* chalcopyrite ZnGeP2, neutral vacancy on the P sublattice, 32-atom cell, μ_i = μ_i(pure element): PBE E_f 1.9 eV
* SnGe3Si2N8 (space group Pm), neutral Sn-on-Si antisite (site 1 of 2), 28-atom cell: PBE average outward relaxation of the first-neighbor shell around the defect 0.223 Å, maximum host-atom displacement Δr_max 0.322 Å
* ordered Si0.5Ge0.5 (space group P-1, no. 2), Co at the Si position (next to 1 Ge and 3 Si), 1 out of 16: PBEsol a 3.937 Å, unit-cell parameter b 6.753 Å, c 6.755 Å, average bond length at the dopant site (4 nearest neighbors) 2.214 Å, ΔV/V (per-atom volumes) -1.385 %
* AuAg5 (space group P-3m1, no. 164), neutral vacancy on the Ag sublattice (site 2 of 3), 24-atom host supercell, Au-rich regime: PBE (remark: doubtful: it includes the strain energy of another functional's geometry) E_f 0.7 eV
* rhombohedral MoS2, 2D sheet, 3-layer slab: r2SCAN+D3(BJ) (remark: doubtful) ionization energy 5.6 eV [experiment: MoS2 (2H monolayer, P63/mmc): ionisation energy = 6.02 eV (monolayer, UPS)]
* PdAuSn8 (space group C222), (010) surface, 17.3 Å film: revPBE (remark: doubtful: it includes the strain energy of another functional's geometry) surface energy per unit area 0.3 J m⁻²
* cubic SrF2(111) surface, slab thickness = 6.8 Å: rev-vdW-DF2 ionization energy 7.8 eV [experiment: SrF2 (Fm-3m): ionisation energy = 10.96 eV (printed as work function, counted from valence band top)]
* YScAlN3 (space group P3m1), neutral Al vacancy, 24-atom cell: HSE06 computed largest gap near E_F 0.703 eV, computed electronic gap between occupied and empty levels 0.000 eV, total spin magnetic moment of the cell 2.999 Bohr magnetons, largest local magnetic moment (spin contribution) 0.376 Bohr magnetons
* Pb4SO3 (space group Pm, no. 6): rVV10 density ρ 8.212 g/cc, ⟨d_NN⟩ 2.329 Å, a 5.854 Å, unit-cell parameter b 5.317 Å, c 5.913 Å, lattice angle β of the conventional cell 93.09 deg
* tetragonal rutile VO2(100) surface, slab thickness = 4.5 Å: LDA surface energy per unit area 1.2 J m⁻²
* W5Mo2 (space group C2/m, no. 12): PBE density of states N(E) averaged over approximately E_F ± 0.2 eV 0.510 states/eV per atom
* Al3SbAs2 (space group Cmc21, no. 36): PBE0@PBE computed bandgap energy 2.7 eV